Simulation summary

| Crystal | Space group | Case | Theory | Remark | Result | observed |
|---|---|---|---|---|---|---|
| GeTe | R-3m | sheet, 1 layer | DFT (LDA) | - | calculated E_g 0.50 eV | bulk GeTe (distorted rock salt, R3m): band gap = 0.6 eV |
| SrTiF5 | C2/c | neutral Ti-on-Sr antisite, 28-atom cell, from the pure elements | r2SCAN+rVV10 | - | ΔE_f 3.76 eV | - |
| trigonal Mo2V2S3Se5 | P3m1 | vanadium-site iron (next to 6 Se), substitution level 1/6 | DFT (LDA) | - | density of states within about 0.4 eV of the Fermi energy 0.303 states/eV per atom; spin polarization near the Fermi level -5.37 %; M_tot per cell 1.368 μ_B; maximum site-projected spin moment 0.477 μ_B | - |
| YbIn3 | - | (111)-cut slab, ≈8-Å-thick layer | DFT-r2SCAN | - | calculated E_g 0.00 eV | - |
| SnGeSSe3 | C2/m | neutral Se vacancy (site 3 of 3), 24-atom cell, from the pure elements | vdW-DF3-opt1 | doubtful: it includes the strain energy of another functional's geometry | ΔE_f 0.51 eV | - |
| monoclinic Ca6S5 | C2/m | (010) facet, film thickness 6.0 Å | DFT-PBEsol | - | calculated smallest direct gap 1.158 eV | - |
| trigonal MgCd2Se3 | P-3m1 | (11-20) facet, film thickness 7.9 Å | N12-SX | - | IP 5.42 eV | - |
| In5Te2Se2S | R3m | - | DFT-PBEsol | - | average volume per atom 25.8 Å^3/atom | - |
| hexagonal ZrIrP | P-62m | - | DFT-r2SCAN | - | length of lattice vector a 6.413 Å; lattice parameter c 3.908 Å; density ρ 11.25 g/cm^3; average nearest-neighbor distance 2.504 Å; shortest interatomic distance d_min 2.421 Å | - |
| trigonal TiIn3Al4N8 | P3m1 | - | PET-OMat-S (machine-learned potential) | - | average volume per atom 12.8 Å^3/atom | - |
| tetragonal Ca2RhPdN | P4/mmm | neutral palladium-on-calcium antisite, 40-site supercell | HISS | - | density of states within about 0.4 eV of the Fermi energy 0.312 states/eV per atom | - |
| MgGa2HfO6 | R3 | - | DFT-r2SCAN | - | electron band mass 0.38 m_0 | - |
| Rb2Se5 | C2/m | (010) surface, 12.7 Å film | DFT-HSE06 | - | surface energy per unit area 0.22 J/m² | - |
| tetragonal Cd5OS4 | I-4m2 | sulfur-site tellurium (site 2 of 2), substitution level 1/12 | SOGGA | - | calculated maximum gap around the Fermi energy 0.467 eV; calculated HOMO-LUMO gap 0.467 eV | - |
| Sc3Pd2NiSn3 | P31m | In substituting for Sn, 1 in 9 | DFT-PBEsol | - | density of states within about 0.4 eV of the Fermi energy 0.378 states/eV per atom | - |
| cubic Fr2CuF6 | Fm-3m | - | rVV10+U | doubtful: the cells may differ in a second way, such as a distortion that only some of them made, so their differences needn't come from the stated change | density of states within about 0.4 eV of the Fermi energy 0.854 states/eV per atom | - |